Within DFT (PBEsol), SrPbBa2O4 in P4/mmm is found to have an average high-frequency dielectric constant of 6.155 and a static refractive index n(0) averaged over directions of 2.481.
Within PET-OMat-S (machine-learned potential), Zr8FeNiCo2 in P422 is found to have a volume of 19 Å^3/atom.
RuTa2 in P4/mmm was studied in SevenNet-l3i5 (machine-learned potential), where its volume equals 17 Å^3/atom.
Al6As5Sb in P3m1 was studied in DFT-LDA, where its directionally averaged hole effective mass (harmonic mean) equals 0.275 m_e.
SnMo6Ge in Pm-3 was studied in PET-OMAD-S (machine-learned potential), where its aggregate shear-wave velocity V_S equals 3.398 km/s and its elastic-constant Debye temperature T_D equals 452.0 K.
Within DFT-LDA, zinc-blende GaN in F-43m (remark: doubtful: it includes the strain energy of another functional's geometry) is found to have a total energy per atom referenced to the wurtzite (B4) structure of 5.54 meV/atom.
Within DFT (r2SCAN), AlCuAuZr in F-43m (in the unit cell of ZrNiCuAl) is found to have a density of electronic states g(E) within roughly 0.2 eV on either side of the Fermi level of 0.306 states/eV per atom, an intraband plasma frequency ω_p (isotropic average) of 5.586 eV and a bulk resistivity × MFP, directional mean of 12.45 10⁻¹⁶ Ω m².
BiGaF6 in R-3 (+0.5% biaxial strain in the (11-20) plane) was studied in PBE0+SOC, where its volume equals 17 Å^3/atom.
Al3Cu in C2/c was studied in optB88-vdW, where its volume equals 15 Å^3/atom.
Within PET-OMAD-S (machine-learned potential), AlBa2SbO6 in Fm-3m is found to have an arithmetic mean of the Voigt and Reuss shear moduli of 96.87 GPa, a Young's modulus E in the Hill approximation of 240.6 GPa, a single-crystal elastic constant C11 of 240.3 GPa, a single-crystal elastic constant C12 of 113.0 GPa, a single-crystal elastic constant C44 of 128.4 GPa and a Voigt-Reuss-Hill Poisson ratio ν_VRH of 0.242.
Within mBJ, SnPb2SSe2 in P-3m1 (remark: doubtful) is found to have a directionally averaged hole effective mass (harmonic mean) of 0.138 m_e.
Within r2SCAN+D3(BJ)+SOC, AlIn3Te8 in Cm is found to have a density of electronic states g(E) within roughly 0.4 eV on either side of the Fermi level of 0.182 states/eV per atom.
MoWSi3C5 in R3m was studied in DFT (PBEsol), where its density of electronic states g(E) within roughly 0.2 eV on either side of the Fermi level equals 0.330 states/eV per atom.
Al3Ga2InP6 in P-4m2 was studied in GFN1-xTB (tight binding), where its volume equals 22 Å^3/atom.
Ba2LaTaO6 in I4/m was studied in DFT (r2SCAN) (remark: without LO-TO splitting), where its ω_max(Γ) equals 788 cm-1.
Within DFT (r2SCAN), ferroelectric lithium niobate in R3c (+2% biaxial strain parallel to (0001), zero out-of-plane strain) is found to have a min. optical phonon freq. at Γ (imag. as negative) of 146.1 cm-1, an average high-frequency dielectric constant of 4.811, a static refractive index n(0) averaged over directions of 2.193 and an optical birefringence (extraordinary minus ordinary) of -0.085. Experimentally, unstrained LiNbO3 (R3c) has an electronic permittivity of 4.5 (single crystal, at 1060 nm, square of refractive index at 1.06 um), a refractive index of 2.3 (single crystal, birefringent) and a size of the birefringence of 0.09 (single crystal, at 589 nm).
Within DFT (PBEsol), B4P2AsSb in P-4m2 is found to have a ΔH_f of -0.1 eV atom⁻¹.
Within r2SCAN+rVV10, fluorine in C2/m (at a pressure of 1.5 GPa) is found to have a volume of 12 Å^3/atom.
AlCuNiTa in F-43m was studied in DFT-LDA, where its volume equals 13 Å^3/atom.
SnHfO4 in I-4m2 was studied in DFT (PBEsol), where its ΔH_f equals -2.6 eV atom⁻¹.
β-AuTi3 in Pm-3n was studied in hybrid DFT (HSE06), where its volume equals 16 Å^3/atom. In the lab, AuTi3 (Pm-3n) shows a volume of 16.54 Å³/atom (diffraction).
PdNi2Se4 in Cmmm was studied in hybrid DFT (HSE06), where its ΔH_f equals -0.2 eV atom⁻¹.
Within hybrid DFT (HSE06), HfTa2SiC4 in P3m1 is found to have a single-crystal elastic constant C33 of 383.2 GPa, a single-crystal elastic constant C44 of 38.38 GPa, a Voigt-Reuss-Hill Poisson ratio ν_VRH of 0.346, a polycrystalline P-wave velocity of 5.620 km/s, an aggregate shear-wave velocity V_S of 2.724 km/s and an elastic-constant Debye temperature T_D of 382.4 K.
PdTa3 in Pm-3n was studied in optPBE-vdW, where its ΔH_f equals -0.1 eV atom⁻¹.
AlIn2Y in P4/mmm was studied in PET-OMAD-S (machine-learned potential), where its single-crystal elastic constant C44 equals 45.65 GPa, its Voigt-Reuss-Hill Poisson ratio ν_VRH equals 0.252, its polycrystalline P-wave velocity equals 4.285 km/s, its aggregate shear-wave velocity V_S equals 2.467 km/s and its elastic-constant Debye temperature T_D equals 290.7 K.
MgY2Rh2 in Immm (at 6 GPa) was studied in DFT-LDA, where its density of electronic states g(E) within roughly 0.2 eV on either side of the Fermi level equals 0.519 states/eV per atom.
Within hybrid DFT (HSE06), MgCdZn2Te4 in P-4m2 is found to have a theoretical band-gap energy of 2.1 eV.
Within DFT (PBEsol), RbCs2AsF6 in Fm-3m (+0.8% [110] uniaxial strain) is found to have a min. optical phonon freq. at Γ (imag. as negative) of -56.59 cm-1.
PdWNbZr in Immm (-1% [010] uniaxial strain) was studied in HSEsol, where its volume equals 17 Å^3/atom.
Within optB88-vdW, ZrIn2F6 in P-3m1 is found to have a volume of 17 Å^3/atom.
HfCaF6 in Fm-3m was studied in SevenNet-l3i5+D3(BJ) (machine-learned potential), where its volume equals 19 Å^3/atom.
Within DD-RSH-CAM, Ca2H3Br in P-3m1 is found to have a theoretical band-gap energy of 3.4 eV.